DFT results

Calculations on the (100) surface of V2RhCoGe2 [Pmn21] (7.4 Å film) with GGA-PBEsol yield a surface formation energy of 2.22 J m⁻².
With HSE, we obtain for InGa3N4 [P3m1] a theoretical maximum gap around the Fermi energy of 1.891 eV and a theoretical E$_{gap}$ (HOMO-LUMO) of 1.891 eV. In experiments on In0.25Ga0.75N (alloy, wurtzite, P63mc), the band gap is 2.71 eV (film, spectroscopic ellipsometry).
Calculations on TiSSe [P3m1] with PBE+D3(BJ) yield a volume of 19.3 Å³ per atom.
With optB88-vdW, we obtain for an As atom occupying a Se lattice site (As$_{Se}$) in tantalum(IV) selenide [P6$_3$/mmc, #194] (1 in every 16 substituted) a mean density of states in a window of roughly ±0.4 eV centred on E$_F$ of 0.664 states/eV per atom.
With r²SCAN, we obtain for ZrHfN2 [P4/mmm] a volume of 11.8 Å³ per atom.
With r²SCAN, we obtain for RuNi(10-10) [R-3m, #166] (5.2 Å thick film) a mean density of states in a window of roughly ±0.2 eV centred on E$_F$ of 1.753 states/eV per atom.
With GGA-PBE, we obtain for SnGe$_2$SeTe$_2$ [P3m1, #156] an a of 4.231 Å, a c of 10.91 Å, a crystal density of 5.873 g cm⁻³, a mean distance to the closest neighbouring atom of 2.856 Å and a smallest interatomic separation of 2.853 Å.
Calculations on the (001) surface of MnP-type IrSi [Pnma] (9.5 Å film) with GGA-PBE yield a mean distance to the closest neighbouring atom of 2.397 Å, a separation of the film's two opposite outermost atomic planes of 8.264 Å and a smallest interatomic separation of 2.387 Å.